DFT results

crystal & space group & measured & method & bulk modulus of elasticity [GPa] \\
\hline
NASICON-type AgSn$_2$P$_3$O$_{12}$ & - & - & DFT-r2SCAN & 138 \\
ZnTaO3F & P-1 & - & DFT-r2SCAN & 43.0 \\
Y$_2$CaK$_7$B$_{15}$O$_{30}$ & #155 & - & DFT-r2SCAN & 42.4 \\
Ba$_4$As$_3$ & #220 & - & r2SCAN+rVV10 & 34.7 \\
ordered Hf$_{0.5}$Ti$_{0.5}$O$_2$ & #2 & Hf0.5Ti0.5O2 (columbite-type (alpha-PbO2), disordered cations, Pbcn): bulk modulus 147 GPa (ceramic, 300 K, high-pressure x-ray diffraction) & DFT-r2SCAN & 161 \\
PtNi$_6$Sc$_{12}$ & #204 & - & DFT-r2SCAN & 87.5 \\
Ti$_2$NdLiO$_6$ & #26 & - & DFT-r2SCAN & 138 \\
WBa$_4$N$_4$Cl$_2$ & #11 & - & r2SCAN+rVV10 & 27.5 \\